First-principles data

Crystal; Symmetry; System; observed; Method; Remark; Result
ordered Bi4Te0.5Se1.5P; Pm; -; -; SevenNet-0 (machine-learned potential); doubtful: it includes the strain energy of another functional's geometry; ΔH_f -0.10 eV atom⁻¹
MgTi3Ir4 intermetallic; R-3m; -; -; PBEsol; without LO-TO splitting; highest optical phonon frequency at Γ 337 cm⁻¹
HfZr2C2 (hafnium zirconium carbide); Immm; -; -; PBEsol; -; "electronic density of states near the Fermi level (within about 0.2 eV) 0.433 states/eV per atom; G_H 116.2 GPa; Young's modulus E in the Hill approximation 285.5 GPa; Poisson's ratio (Voigt–Reuss–Hill average) 0.228; polycrystalline longitudinal sound velocity 6.232 km s⁻¹; shear sound speed (polycrystalline) 3.697 km s⁻¹"
Hg3PbTe4 (mercury lead telluride); Pm-3m; -; -; SCAN; doubtful: it includes the strain energy of another functional's geometry; ΔH_f -0.07 eV atom⁻¹
ordered Cd0.125Hg0.375Zn0.5Se; P3m1; +1.6% biaxial strain in (10-10), no Poisson relaxation; -; r²SCAN; -; "E_strain 5.219 meV per atom; ⟨σ_∥⟩ (tension positive) 1.948 GPa"
AgFe2GaTe4; Fmm2; -; -; PBEsol; not the ground state; magnetization M 0.85 μB per atom
CdSiO3; P21/c; -1% uniaxial strain along [010]; "CdSiO3 (P21/c): a = 6.946, b = 7.256, c = 15.07 Å (on the paper's own axes); unstrained CdSiO3 (P21/c): density 4.928 g/cm³"; PBEsol; -; "a-axis lattice constant 7.000 Å; b-axis lattice constant 7.208 Å; length of lattice vector c 15.12 Å; density 4.944 g/cm3; average nearest-neighbor distance ⟨d_NN⟩ 1.744 Å; minimum distance from O to its nearest neighbors 1.603 Å"
Y2C3N6; C2/m; +2.4% biaxial strain in the (001) plane, other dimensions held; -; PBEsol; -; "E_strain 8.087 meV per atom; ⟨σ_∥⟩ (tension positive) 4.356 GPa"
Ta4Ir5P5; I-4; at 4 GPa; -; HSE06; -; "theoretical minimum vertical band gap 1.810 eV; directionally averaged hole effective mass (harmonic mean) 2.087 mₑ"
Ga3In3P2Sb4; Cm; -3% (001) biaxial strain; -; PET-OMat-S (machine-learned potential); -; "E_strain 17.45 meV per atom; ⟨σ_∥⟩ (tension positive) -3.192 GPa"
C10H10Cl4N2Pt; C2/m; at 3 GPa; C10H10Cl4N2Pt (C2/m) at ambient pressure: volume 11.74 Å³/atom (173 K, diffraction); rVV10; -; atomic volume 10.4 Å^3/atom
AuNiO2; C2/c; -; -; PBEsol; doubtful; atomic volume 11.4 Å^3/atom